DFT results

Compound	Space group	Case	Functional	Remark	Highest-frequency Γ mode without LO–TO splitting [cm⁻¹]	expt.
RuAlO4	P21/c	-	MACE-MPA-0 (machine-learned potential)	without LO-TO splitting	641	-
NbPt3S3Se5	P3m1	-	r2SCAN+D3(BJ)	without LO-TO splitting	331	-
tetragonal Sc2NbVO8	No. 119	-	MACE-MPA-0 (machine-learned potential)	without LO-TO splitting	910	-
PrAg7O12	Im-3	-	SevenNet-l3i5 (machine-learned potential)	without LO-TO splitting	490	-
cubic Ca2AlNbO6	No. 225	-	GGA-PBEsol	without LO-TO splitting	894	-
hexagonal ReCo3	No. 194	-	HSE	doubtful; without LO-TO splitting	309	-
monoclinic C28H16N2	No. 15	at 4.5 GPa	r2SCAN+D3(BJ)	doubtful: the cell isn't fully relaxed; without LO-TO splitting	3279	-
NbMo	Pm-3m	-3% uniaxial strain along [110]	PET-OMAD-S (machine-learned potential)	without LO-TO splitting	251	-
rhombohedral Nb4W2RuCu	No. 166	-	SevenNet-0 (machine-learned potential)	without LO-TO splitting	194	-
cubic La3Hg3Sb4	No. 220	-	PET-OMat-S (machine-learned potential)	without LO-TO splitting	128	-
tetragonal Mn2AlGa	No. 123	-	GGA-PBEsol	without LO-TO splitting	339	-
tetragonal CaSO4	No. 88	on the lattice of CaSeO4	GGA-PBEsol	without LO-TO splitting	1051	unstrained CaSO4 (Cmcm): highest zone-centre phonon 1160 cm⁻¹ (Raman)
tetragonal Fe6CoPt2Ni	No. 99	-	SevenNet-l3i5 (machine-learned potential)	without LO-TO splitting	323	-
Sb3AlN2As2	P3m1	-	MACE-MPA-0 (machine-learned potential)	without LO-TO splitting	622	-
tetragonal CaCrCoC2	No. 119	-	GGA-PBEsol	without LO-TO splitting	603	-
CrTl	Fd-3m	-	HISS	without LO-TO splitting	109	-